Computed values

Pb2SiN2Cl2 [#12], pressurized to 2 GPa
functional: HSE06@PBE
calculated lowest direct band-gap energy E_dir: 3.118 eV

Co3Pd [#166], (0001) biaxial strain, ε = -3%
functional: DFT (PBEsol)
magnetization M: 1.32 μB/atom

SnO2 [#227]
functional: HSEsol
calculated lowest direct band-gap energy E_dir: 3.091 eV
lab value: SnO2 (P42/mnm): band gap = 3.6 eV (300 K, optical)

InAlPBi [R3m], -3% biaxial strain in the (0001) plane
functional: r2SCAN meta-GGA
remark: doubtful
average DOS within approximately ±0.2 eV of the Fermi level: 0.015 states/eV per atom

BiSbTe3 [#160]
functional: PBE+D3
E_form: -0.20 eV/atom

Ga4TeSe2S [#156]
functional: r²SCAN+D3(BJ)
remark: doubtful: it includes the strain energy of another functional's geometry
E_form: -0.62 eV/atom

ilmenite CdTiO3 [#148]
functional: DFT-LDA
remark: doubtful: it includes the strain energy of another functional's geometry
E_form: -2.57 eV/atom
lab value: formation enthalpy = -1231 kJ/mol (298 K, Barin's thermochemical tables)

LaYAl2O6 [R32], +2.4% biaxial strain in the (0001) plane
functional: PET-OMAD-S (machine-learned potential)
average volume per atom: 11.0 Å^3/atom

Cd2HfZrO6 [#123]
functional: r2SCAN meta-GGA
remark: doubtful
average DOS within approximately ±0.2 eV of the Fermi level: 0.029 states/eV per atom

Cd2PI [R3m], -1% biaxial strain in the (0001) plane
functional: PET-OMat-S+D3(BJ) (machine-learned potential)
lowest optical phonon frequency at Γ (imaginary shown as negative): 29.11 1/cm

Na3AsP2H18 [#164]
functional: DFT (PBE)
average volume per atom: 9.3 Å^3/atom

Sr2ZrHfO6 [#123], pressurized to 8 GPa
functional: revPBE
CBM effective mass: 0.49 m0

Pb4SSeTe2 [#12]
functional: DFT (PBEsol)
E_form: -0.45 eV/atom

Ge3Si3N8 [R-3m]
functional: PET-MAD-S 1.6+D3(BJ) (machine-learned potential)
E_form: -0.71 eV/atom

ScPb2TaO6 [#25]
functional: DFT-LDA
calculated energy band gap: 2.52 eV

breithauptite (NiSb), under biaxial strain of +2% in the (0001) plane, other dimensions fixed
functional: PET-MAD-S 1.6 (machine-learned potential)
remark: without LO-TO splitting
highest-frequency Γ mode without LO–TO splitting: 247 1/cm

Co3NiSi4 [#4]
functional: PET-OMat-S (machine-learned potential)
average volume per atom: 11.0 Å^3/atom

TiVO3 [#161], (11-20) biaxial strain, ε = -1.6%
functional: DFT (PBE)
max. atomic spin moment ms: 1.489 Bohr magnetons
⟨σ∥⟩ (tension positive): -2.467 GPa

ScAl3C3 [#194]
functional: DFT (PBEsol)
elastic stiffness coefficient c44: 151.2 GPa
Poisson's ratio νH in the Hill approximation: 0.180
longitudinal sound speed in the polycrystalline material: 10.42 km s⁻¹
polycrystalline transverse sound velocity: 6.513 km s⁻¹
Debye temperature derived from elastic moduli: 945.9 K

Ga2PAs [#31], (001) biaxial strain, ε = -1%
functional: DFT (PBEsol)
CBM effective mass: 0.07 m0

B1 ScSb
functional: DFT (PBEsol)
E_form: -0.99 eV/atom
lab value: formation enthalpy = -224 kJ/mol (298 K, direct synthesis calorimetry)

GeSi5N8 [Pm], -1.5% uniaxial strain along [001]
functional: PET-MAD-S 1.6 (machine-learned potential)
elastic strain energy: 2.171 meV atom⁻¹
σ (uniaxial, tension positive): -4.325 GPa

Pb4S3Te [#8]
functional: PBE0@PBE
calculated energy band gap: 1.85 eV

Zr4HfSe10 [#71]
functional: DFT-LDA
average DOS within approximately ±0.4 eV of the Fermi level: 0.736 states/eV per atom